Calculated properties

Zn5S4Te in P3m1; r²SCAN; V/N: 21.3 Å³ per atom
Pd2Si in Fm-3m; PBEsol; DOS within ~0.2 eV of E_F: 0.579 states/eV per atom; mean carrier speed at the Fermi energy: 5.594 10⁵ m/s; isotropically averaged Drude plasma energy: 6.755 eV; bulk resistivity × MFP, directional mean: 8.081 10⁻¹⁶ Ω m² [measured: Pd2Si (P-62m): plasma energy = 2.8 eV (Drude fit to optical constants)]
B3 BeS; r²SCAN+D3(BJ); calculated bandgap: 3.57 eV [measured: band gap = 5.5 eV]
Ni2NbPO7 in Cm; HSE06 (remark: not the ground state); frequency of the lowest Γ-point optical mode (negative values denote imaginary frequencies): 93.01 cm⁻¹
MoO2Br2 in Cc; HSE06; calculated smallest direct gap: 2.125 eV
CuAlTe2 in R3m; MACE-MPA-0 (machine-learned potential); V/N: 28.2 Å³ per atom
Cu2MgSiTe4 in I-42m; r²SCAN; hole effective mass (harmonic mean over directions): 0.297 mₑ
Ti4RhAg in P4/mmm; r²SCAN+SOC; ΔH_f: -0.35 eV atom⁻¹
In6PSb5 in C222, P = 1 GPa; PBEsol; V/N: 32.2 Å³ per atom
Pt2NiSi6 in P-3m1; AM05; calculated bandgap: 0.00 eV
chalcopyrite CdGeAs2 in I-42d, -3% uniaxial strain parallel to [110]; r²SCAN (remark: without LO-TO splitting); highest optical phonon frequency at Γ: 267 cm⁻¹ [measured: unstrained CdGeAs2 (I-42d): highest zone-centre phonon = 273.7 cm⁻¹ (room-temperature micro-Raman)]
ZrTeS4 in P2/m, +3.6% shear, axes [100] and [010]; HSE06+D3; nearest-neighbor distance averaged over all atoms: 2.575 Å; minimum distance from Zr to its nearest neighbors: 2.566 Å; longest Zr bond length in the first coordination shell: 2.572 Å